Computed values

| Compound | Space group | System | Theory | Remark | Result | experiment |
|---|---|---|---|---|---|---|
| MnGaO3 | Pmma | - | r2SCAN meta-GGA | - | largest atomic moment 3.24 μB; magnetisation 0.00 T; lead of parallel spins over the best other order -64 meV per magnetic atom | - |
| AlSb | Pbam | - | r2SCAN+rVV10 | - | volume 29.8 Å³/atom | AlSb (F-43m): volume = 28.86 Å³/atom (diffraction) |
| ordered Ga0.5Al0.5F3 | R-3 | temperature: 300 | Boltzmann equation in r2SCAN | - | mean lattice thermal conductivity at 300 K by the Boltzmann equation in r2SCAN 12.39 W/(m K); lattice thermal conductivity in r2SCAN at 300 K in the worst direction 10.9 W/(m K); ratio of the best direction's lattice thermal conductivity to the worst's at 300 K by the Boltzmann equation in r2SCAN 1.41; mean width of the phonons, as a share of their frequency, at 300 K by the Boltzmann equation in r2SCAN 1.45 %; share of the lattice thermal conductivity that is tunnelling between modes at 300 K by the Boltzmann equation in r2SCAN 2.91 % | - |
| Sc2IrO6 | P4_2/mnm | - | r2SCAN meta-GGA | without scattering by spins | lattice thermal conductivity along a at 300 K by the Boltzmann equation in r2SCAN 13.25 W/(m K); lattice thermal conductivity along b at 300 K by the Boltzmann equation in r2SCAN 13.25 W/(m K); lattice thermal conductivity along c at 300 K by the Boltzmann equation in r2SCAN 14.08 W/(m K); mean lattice thermal conductivity with one isotope of each element at 300 K by the Boltzmann equation in r2SCAN 13.55 W/(m K); lattice thermal conductivity in its best direction at 300 K by the Boltzmann equation in r2SCAN 14.08 W/(m K) | - |
| PbSeO3 | P21/m | - | r2SCAN+rVV10 | - | shear modulus 23 GPa; Young's modulus 60 GPa | - |
| ordered BeSe0.5S0.5 | I-42d | - | HSE06 hybrid DFT | - | calculated band gap 3.67 eV | - |
| PbSb2O6-type CaSb2O6 | P-31m | temperature: 300, carriers: electrons, doping: 19 | r2SCAN meta-GGA | - | longitudinal modulus, as AMSET was given it 185 GPa | - |
| ScIr2O6 | P-31m | - | r2SCAN meta-GGA | - | least plasma energy over polarisations 0.46 eV; ratio of the second-greatest to the greatest of the three principal plasma energies 1; share of sunlight that a flat surface absorbs 70 %; transmittance of daylight through a film 10 nm thick 86 %; plasmonic quality −ε1/ε2 at 633 nm 0.00; reflectance at 633 nm 9 % | - |